First-principles data

When WTa2B6 [R-3m] (uniaxial strain ε = +1% along [11-20]) is calculated with GGA-PBEsol, the volume is 9 Å³ per atom. We ran BEEF-vdW on fluorite-type purple gold ((111) biaxial strain, ε = -2%) and found that its volume is 18 Å³ per atom. Experiment gives unstrained AuAl2 (Fm-3m) a volume of 18.00 Å³/atom (diffraction). We ran HSE06+BSE on YbNaF3 [Pm-3m] and found that its binding energy of the lowest direct exciton is 1.416 eV, its energy of the lowest bright exciton is 5.691 eV, its onset of strong absorption (10 per μm) is 5.523 eV, its reflectance at 589 nm is 3.735 % and its refractive index at 589 nm is 1.479. When Mn2MoB4 [Immm] is calculated with SCAN+rVV10, the density of states within about 0.2 eV of the Fermi level is 0.314 states/eV per atom, the spin polarisation near the Fermi level is -21.88 % and the largest spin moment on one atom is 2.393 μB.